Compound; Space group; Case; Functional; Remark; Result; observed
vacancy-ordered double perovskite SnRb2Br6; -; -; PBEsol; -; atomic volume 33 Å3/atom; -
MoF3; R-3c; -; PBEsol; not the ground state; atomic volume 14 Å3/atom; volume 14.10 Å³/atom (diffraction)
trirutile Bi2MgO6; -; -0.5% biaxial strain parallel to (001); r2SCAN; doubtful; frequency of the lowest Γ-point optical mode (negative values denote imaginary frequencies) 61.90 cm⁻¹; -
ordered InP0.8Sb0.2; I-4m2; -3% biaxial strain parallel to (001); r2SCAN; -; frequency of the lowest Γ-point optical mode (negative values denote imaginary frequencies) 35.48 cm⁻¹; -
Zr3S3Se2Te; Cm; -0.75% biaxial strain parallel to (001); r2SCAN+D3(BJ); -; "energy difference ΔE with respect to the unstrained lattice 1.282 meV per atom; average in-plane stress (tensile positive) -1.037 GPa"; -
PtBa4P; P2/m; -0.5% biaxial strain parallel to (010); MACE-MPA-0 (machine-learned potential); -; frequency of the lowest Γ-point optical mode (negative values denote imaginary frequencies) 44.41 cm⁻¹; -
PbPtSeTe; Pmn21; -; PBEsol+SOC; -; calculated energy gap 0.0 eV; -
ordered GeS0.5Se0.25Te0.25; Cm; at a pressure of 1 GPa; B3LYP; -; calculated energy gap 0.9 eV; -
SiS2; P21/c; -; LDA; without LO-TO splitting; highest optical phonon frequency at Γ 601 cm⁻¹; SiS2 (bulk chain structure of edge-sharing tetrahedra, Ibam): highest zone-centre phonon 630 cm⁻¹ (Raman)
Fe3MoSi2; P4/mmm; uniaxial strain ε = +1.6% along [001]; HSE06; -; calculated energy gap 0.0 eV; -
Ta6C5; C2/m; -; MACE-MPA-0 (machine-learned potential); -; "arithmetic mean of the Voigt and Reuss shear moduli 172.3 GPa; E_Hill 433.8 GPa; Poisson's ratio (Hill) 0.259; longitudinal sound speed in the polycrystalline material 6.048 km/s; isotropic aggregate VS 3.450 km/s; Debye temperature from elastic constants 499.3 K"; -
NiMgO2; Pmmm; -; PBEsol+SOC; -; calculated energy gap 0.7 eV; -